First-principles data

* omeiite (OsAs2): GW (G₀W₀@PBE) computed band gap 1.01 eV [experiment: band gap = 0.9 eV (powder, 300 K, optical reflectance)]
* TaNbO5 in Pmm2, +1.12% shear strain between [100] and [001]: HSE06@PBE computed band gap 3.94 eV
* orthorhombic Y3InN4 (yttrium indium nitride) in Cmmm: TPSS computed band gap 0.84 eV
* orthorhombic Li2TiMoO6 (lithium titanium molybdenum oxide) in Pmm2: PBE computed band gap 1.21 eV
* GaAlSbAs in R3m: PBEsol computed band gap 0.39 eV
* anti-NiAs-type niobium nitride, (11-20)-plane biaxial strain: -2%: PBE computed band gap 0.00 eV [experiment: unstrained NbN (phase not stated): band gap = 0 eV (a metal, no gap)]
* Cd4SeTe3 in P3m1, +1% biaxial strain in the (0001) plane: PW91 computed band gap 0.35 eV
* tungsten disulfide, freestanding sheet, with the lattice vectors of WSe2: HSE06@PBE computed band gap 1.37 eV